Simulation summary

We ran PBE+D3(BJ) on a neutral native gallium interstitial in ordered GaTe0.5Se0.5 [P6_3mc, #186] (32-atom cell, chemical potentials of the pure elements) (remark: doubtful) and found that its formation enthalpy is 1.0 eV.

We ran PBE on a neutral gold-on-copper antisite defect (12-fold site) in AuCuSb [Pmm2, #25] (24-atom cell, chemical potentials of the pure elements) (remark: doubtful: it includes the strain energy of another functional's geometry) and found that its formation enthalpy is 0.3 eV.

We ran PBEsol on ordered In0.5Ga0.5P0.5As0.5 (010) [Pm, #6] (6.1 Å thick film) and found that its specific surface energy is 0.7 J m⁻².

We ran PBE+D3(BJ) on sulfur substituting for bromine in RuBr3 (ruthenium(III) bromide) [P6_3/mcm, #193] (substituted fraction x = 1/18) and found that its energy of substitution is 0.4 eV.

When Mg2Sn2SiGeO10 [Cm] is calculated with rigid-ion Morse (force field), the highest Γ-point phonon frequency of the simulation cell is 919.5 cm^-1.

When SrCu2Sb2 (100) [P4/nmm, #129] (6.8 Å thick film) is calculated with r2SCAN, the electron work function is 4.1 eV.

When Al2GeSiO7 (010) [Cm, #8] (7.8 Å thick film) is calculated with PBE (remark: doubtful: it includes the strain energy of another functional's geometry), the specific surface energy is 1.5 J m⁻².

When La2MgIn9 [P-3m1, #164] is calculated with r2SCAN, the volume is 26 A^3/atom.

We ran PET-OMat-S (machine-learned potential) on a neutral silicon-on-nickel antisite defect (site 3 of 3) in VCo4Ni3Si4 [Pm, #6] (24-atom cell, chemical potentials of the pure elements) and found that its formation enthalpy is 0.3 eV.

We ran HSE06@PBE on a sheet of rhombohedral GeSe [R3m] (2 layers) and found that its calculated direct band gap is 2.070 eV. When GeSe (Pnma) is measured, the smallest direct gap is 1.52 eV (nanostructure, 4 layers, diffuse reflectance).

We ran PBEsol on manganese substituting for titanium (site 6 of 8) in Ti4AlCN2 [P3m1, #156] (12.5% Mn-doped) (remark: doubtful) and found that its unit cell dimension a is 3.004 angstrom, its unit-cell parameter c is 22.74 angstrom, its mean dopant–neighbour distance over the 6 closest atoms is 2.019 angstrom and its relative variation of the volume per atom is -1.625 %.

When In4P3Sb [P3m1] is calculated with HSE06 (remark: doubtful: the step to a band edge, which was taken from another method's bands, may not hold here), the calculated E_LUMO − E_HOMO is 0.000 eV.

We ran SevenNet-0 (machine-learned potential) on CoPtAl2 [P4/mmm, #123] and found that its K_0 is 169 GPa.

We ran PBEsol on a neutral vacancy on the silicon sublattice (site 2 of 2) in Pt2Si (diplatinum silicide) [P31m, #157] (27-atom simulation cell) and found that its average outward movement of the atoms coordinating the defect site is -0.047 angstrom and its largest atomic shift in the host crystal is 0.232 angstrom.

When ordered Mg0.75Zn0.25GeO3 [C2, #5] is calculated with LDA, the reciprocal of the direction-averaged inverse hole effective mass is 1.957 m_0.

When tellurium substituting for bromine in cubic rubidium hexabromostannate (4.17% Te-doped) is calculated with PBE, the total spin moment m_s of the cell is 1 Bohr magnetons and the highest spin moment of any atom is 0.337 Bohr magnetons.

When zinc-blende scandium nitride is calculated with HSE06, the calculated energy gap is 3.6 eV. In the lab, ScN (Fm-3m) shows a band gap of 0.9 eV.

We ran r2SCAN on the (100) surface of HInO2 [Pmn21] (6.7 Å film) and found that its specific surface energy is 1.3 J m⁻².

We ran PBE on YCd4SbS4 [P4/mmm, #123] and found that its density of states N(E) averaged over approximately E_F ± 0.4 eV is 0.197 states/eV per atom.

When hafnium substituting for tantalum (site 2 of 2) in YLuTa2O8 [P2, #3] (substituted fraction x = 1/4) is calculated with TPSS, the calculated largest spacing between adjacent energy levels near the Fermi level is 4.021 eV and the calculated E_LUMO − E_HOMO is 0.000 eV.

We ran PBE on a sheet of HgSbSeS2 and found that its electron affinity χ is 4.8 eV.

When molybdenum substituting for antimony in BSbO4 [I4_1/amd, #141] (12.5% Mo-doped) is calculated with r2SCAN (remark: doubtful), the highest spin moment of any atom is 0.594 Bohr magnetons.

We ran HSE06@PBE on carbon substituting for nitrogen (4-fold site) in AlBN2 [Cm, #8] (substituted fraction x = 1/16) (remark: doubtful) and found that its calculated largest spacing between adjacent energy levels near the Fermi level is 1.931 eV.

We ran PBE on rock-salt titanium carbide (001) (4.3 Å thick film) and found that its specific surface energy is 1.8 J m⁻². Measurements on TiC (Fm-3m) find a mean surface energy of 1.19 J/m² (polycrystal).

We ran LDA on ordered PtGe0.5Si0.5 (100) [Pmn2_1, #31] (3.6 Å thick film) and found that its electron work function is 5.1 eV.

When a sheet of ordered Sn0.5Ge0.5SSe is calculated with PBE+D3(BJ), the ionization potential is 5.8 eV.

When CoIr [P4/mmm, #123] is calculated with PBE, the product of resistivity and electron mean free path, averaged over directions is 4.390 10⁻¹⁶ Ω m², the ρλ perpendicular to the c-axis is 4.214 10⁻¹⁶ Ω m² and the ρλ product along [001] is 4.788 10⁻¹⁶ Ω m².

When Cd2HgS3 [Cmc2_1, #36] is calculated with PET-OMat-S (machine-learned potential), the heat of formation is -0.5 eV atom⁻¹.

When tin substituting for indium (site 1 of 3) in ordered In1.5Al0.5S3 [R3, #146] (substituted fraction x = 1/9) is calculated with LDA, the calculated largest spacing between adjacent energy levels near the Fermi level is 0.325 eV and the calculated E_LUMO − E_HOMO is 0.000 eV.

When the (100) surface of alpha-cristobalite SiO2 [P41212] (10.2 Å film) is calculated with Tersoff (force field), the specific surface energy is 2.0 J m⁻². Experiment gives SiO2 (phase not stated) a mean surface energy of 0.287 J/m².

We ran HSE06@PBE on a sheet of GeC (germanium carbide) [P6_3/mmc, #194] (4-layer-thick film) and found that its ionization potential is 5.3 eV.

When a neutral vacancy on the nitrogen sublattice (next to 6 Ti) in Hf2Ti2CN3 [R-3m, #166] (32-atom simulation cell) is calculated with PBE, the density of states N(E) averaged over approximately E_F ± 0.4 eV is 0.348 states/eV per atom.